DFT results

At the DFT (LDA) level, ZrTiGe₂ (zirconium titanium germanide) in Amm2 (+2% equibiaxial strain in (001)) shows a longest distance from Zr to its first shell of neighbours of 3.112 Å and a strain normal to the (001) plane of -2.733 %. At the SevenNet-l3i5 (machine-learned potential) level, Ti₃SiO₈ in C2 shows a formation energy of -2.96 eV/atom. At the DFT-PBE level, Mg2LiIr3In2 in P-4m2 shows a density of 10.96 g/cm³, a mean distance to the nearest neighbour of 2.753 Å, a lattice constant a of 4.541 Å, a lattice constant c of 6.332 Å and a mean distance from the Ir site to its 8 nearest neighbours of 2.764 Å. According to PBE0@PBE, PbZrO₂Se in P4mm (+2% equibiaxial strain in (100)) has a computed smallest direct gap of 3.820 eV. At the DFT-PBE level, IrCuAl intermetallic in C2/m shows a density of states within about 0.2 eV of the Fermi level of 0.528 states/eV per atom. At the DFT-r2SCAN level, Cd2C in Fm-3m shows a density of states within about 0.2 eV of the Fermi level of 0.098 states/eV per atom. According to DFT-PBEsol, VNbO4 in I-4m2 has a density of 4.812 g/cm³, a mean distance to the nearest neighbour of 1.969 Å, a lattice constant a of 3.857 Å, a lattice constant c of 9.641 Å and a shortest distance from V to another atom of 1.971 Å. According to DFT-r2SCAN, ScInN₂ (scandium indium nitride) in P4/mmm (-0.5% uniaxial strain parallel to [110]) (remark: without LO-TO splitting) has a highest zone-center phonon of 524 cm-1. According to DFT-HSE06, MgCdZnO₃ (magnesium cadmium zinc oxide) in P3m1 (-0.5% equibiaxial strain in (0001)) has a computed band gap of 1.28 eV. According to DFT-PBE, Pt₇NiGe₂Si₆ in Pm (+1.6% uniaxial strain parallel to [100]) has a density of states within about 0.4 eV of the Fermi level of 0.267 states/eV per atom. According to DFT-PBEsol, GeSi₅ in I4̄m2 (at 4 GPa) has a lowest optical phonon at the zone centre (negative if imaginary) of 99.67 cm⁻¹. According to PET-OMat-S (machine-learned potential), MnFe₃Ge₈ (manganese iron germanide) in C222 (-1% uniaxial strain parallel to [010]) has an energy relative to the unstrained cell of 0.956 meV/atom and a uniaxial stress, positive in tension of -2.096 GPa. According to DFT-PBE, a free-standing 2D crystal of Sn₂SSe has an electron affinity of 3.21 eV. At the PW91 level, antifluorite Na₂Te (+0.8% uniaxial strain parallel to [111]) shows a volume of 33.0 Å³/atom. Experimentally, unstrained Na2Te (Fm-3m) has a volume of 32.42 Å³/atom (diffraction). According to DFT (LDA), AlVGeN in P-6m2 (at 1.5 GPa) has a volume of 13.5 Å³/atom. At the PET-OMat-S (machine-learned potential) level, MgFeF₄ (magnesium iron fluoride) in Cmmm shows a bulk modulus of 92 GPa.